Benchmark for C14 TiCr2 (P63/mmc)

Volume: calculated: rMS-RPBEl 13.19 Å³/atom; GGA-PBE 13.44 Å³/atom; B3LYP 13.57 Å³/atom; revPBE 13.68 Å³/atom; HSE06 12.98 Å³/atom; GGA-PBEsol 12.99 Å³/atom; vdW-DF2 14.07 Å³/atom; AM05 12.97 Å³/atom; r2SCAN, at 300 K with vibrations 13.34 Å³/atom; PET-MAD-S 1.6 (machine-learned potential) 13.34 Å³/atom; LDA 12.61 Å³/atom; HISS 12.81 Å³/atom; PBE0 13.66 Å³/atom; r²SCAN 13.25 Å³/atom | measured: 14.05 Å³/atom (diffraction)
Bulk modulus: calculated: AM05 213 GPa; PET-OMat, Reuss's bound at 300 K, on a structure that the potential relaxed and DFT didn't 189 GPa; BLYP 183 GPa; GGA-PBEsol 214 GPa; GGA-PBE 198 GPa; MS2 216 GPa; r2SCAN+D4 214 GPa; r2SCAN+rVV10 216 GPa; vdW-DF3-opt2 208 GPa; PET-MAD, Reuss's bound at 300 K, on a structure that the potential relaxed and DFT didn't 161 GPa; LDA 228 GPa; SCAN 218 GPa; r²SCAN 211 GPa; optB86b-vdW 208 GPa | measured: 159 GPa (C14)
Lattice constant a: calculated: revTPSS 4.837 Å; LAK 5.208 Å; SCAN 4.84 Å; r2SCAN+D4 4.847 Å; PBE0 4.911 Å; MS2 4.849 Å; GGA-PBE 4.88 Å; GGA-PBEsol 4.826 Å; vdW-DF2 4.958 Å; optB88-vdW 4.866 Å; B3LYP 4.908 Å; LDA 4.782 Å; HSE06 5.498 Å; r²SCAN 4.855 Å | measured: 4.921 Å (MgZn2 type, high-temperature modification)
Lattice constant c: calculated: PBE+D3 7.736 Å; B3LYP 7.805 Å; BEEF-vdW 7.843 Å; vdW-DF2 7.932 Å; r²SCAN 7.784 Å; HSE06 7.582 Å; HSE06+D3 7.621 Å; r2SCAN0 7.724 Å; optB88-vdW 7.793 Å; GGA-PBEsol 7.729 Å; BLYP 7.883 Å; revTPSS 7.766 Å; LDA 7.641 Å; GGA-PBE 7.818 Å | measured: 7.961 Å (MgZn2 type (C14), high-temperature phase); 7.927 Å (hexagonal, high-temperature form)